DFT results

crystal, space group, method, calculated band gap [eV], experimental value
silver(I) molybdate, "Fd-3m, cubic", DD-r²SCANH with spin-orbit coupling, 4.18, "optical gap = 3.38 eV (the highest of five samples, the lowest being 3.30 eV, at an unstated temperature, by diffuse reflectance, on a powder)"
rocksalt strontia, "Fm-3m, cubic", hybrid DFT (HSE06), 4.79, band gap = 5.8 eV
BiTiNbO6, P1, DD-r²SCANH with spin-orbit coupling, 3.87, -
zircon-type yttrium orthovanadate, -, r²SCANh, 4.26, "band gap = 3.8 eV (zircon, single crystal, optical absorption and reflectance)"
delafossite copper gallium oxide, "R-3m, rhombohedral", DD-RSH-CAM with spin-orbit coupling, 3.14, "band gap = 2.55 eV (powder, optical absorption)"
BaBe(PO4)F, Cc, hybrid DFT (HSE06), 8.12, -
Ba3SrTa2O9, P63/m, DFT (r2SCAN), 4.67, -
S2SeZn3, "Fdd2, orthorhombic", hybrid DFT (HSE06), 3.05, -
AsCuS2, "Pnma, orthorhombic", HSE06+D3, 1.43, -
Sr3Ga3SbSi2O14, P321, G0W0 with spin-orbit coupling, 6.54, -
LiGaSi, F-43m, hybrid DFT (HSE06), 0.52, -
HgLu2O4, "C2/m, monoclinic", DFT (r2SCAN), 2.48, -
barium trimolybdate, "P2_1/c, monoclinic", r²SCAN+U, 2.83, -
chromium uranate, "Pbcn, orthorhombic", hybrid DFT (HSE06), 3.27, -
O12SnV4, "C2/c, monoclinic", r²SCAN+rVV10, 2.62, -
CaCd2HgSe4, "I-42m, tetragonal", hybrid DFT (HSE06), 1.84, -
GeHY, "Cmcm, orthorhombic", hybrid DFT (HSE06), 0.00, -
Ga2GeSe, "I-42d, tetragonal", G0W0 with spin-orbit coupling, 1.24, -
GeIKO6, "P312, trigonal", hybrid DFT (HSE06), 4.79, -
BeCsSbSe3, "Cmc2_1, orthorhombic", hybrid DFT (HSE06), 1.20, -
α-rhodium sesquioxide, -, hybrid DFT (HSE06), 2.53, band gap = 1.4 eV (I)
BiCaCl6K, "P2_1, monoclinic", hybrid DFT (HSE06), 4.99, -
orthorhombic indium monosulfide, -, hybrid DFT (HSE06), 1.82, "band gap = 2.07 eV (orthorhombic, 4.2 K)"
O4SnTi, "Cmmm, orthorhombic", DFT (r2SCAN), 2.21, -